crystal  space group  functional  bulk modulus K [GPa]  observed
Cu₂V₆O₁₅  #2  r²SCAN  97  -
AlN  P63/mmc  r²SCAN  264  AlN (wurtzite, P63mc): bulk modulus = 210 GPa (300 K)
Cu₂MoO₅  #15  r²SCAN  85  -
Pd2PtCuHg2  P4mm  r²SCAN  150  -
LiLuScTaO₆  #6  r²SCAN  149  -
Zr₂CrGe₂C  #166  r²SCAN  125  -
V2Mo3N6  P63/mcm  r²SCAN  272  -
Sc4Ir2Zn3Sn4  P-43m  r²SCAN+rVV10  109  -
RbVF₃  #221  r²SCAN+U  75  -
Cu3HgMnSbO6  P1  r²SCAN+U  88  -
PbSn6GeS8  R3  r²SCAN+rVV10  24  -
LaAsS  Pnma  r²SCAN+rVV10  79  -
Na₂LaSe  #129  PBEsol  21  -
Hf₃V₂C₂  #139  PBEsol  164  -
BaRuO₄  #14  r²SCAN  49  -
Na2SnOsO6  P-1  r²SCAN  79  -
V₄As₃  #63  PBEsol  173  -
CdMn₂UO₆  #146  r²SCAN+U+rVV10  133  -
ordered W₀.₂₅Mo₀.₇₅  #225  r²SCAN  285  -
FeAlSi  P4mm  r²SCAN  114  -
FeTiO3F  Cc  r²SCAN+U  180  -
Fe₂RhGe  #216  r²SCAN  189  -
VPd₂  #63  r²SCAN  176  -
Pd₃In  #194  r²SCAN  160  -
ZrO₂  #63  r²SCAN  80  ZrO2 (ZrO2 type, 7-coordinated, P21/c): bulk modulus = 210 GPa
Bi₂Mn₂O₃S₂  #139  r²SCAN+rVV10  97  -
AgGaTeI₂  #8  r²SCAN+rVV10  23  -
Hf₂TeBr₂  #194  r²SCAN  29  -
AlO(OH)  #31  r²SCAN+rVV10  180  bulk modulus = 162.9 GPa (single crystal, Brillouin scattering)
Ti₃Mo₂C₃N₂  #166  r²SCAN  305  -
Ti₂Nb₇WSe₁₄S₂  #187  r²SCAN+rVV10  76  -
MgGe₂As₂  #141  r²SCAN  59  -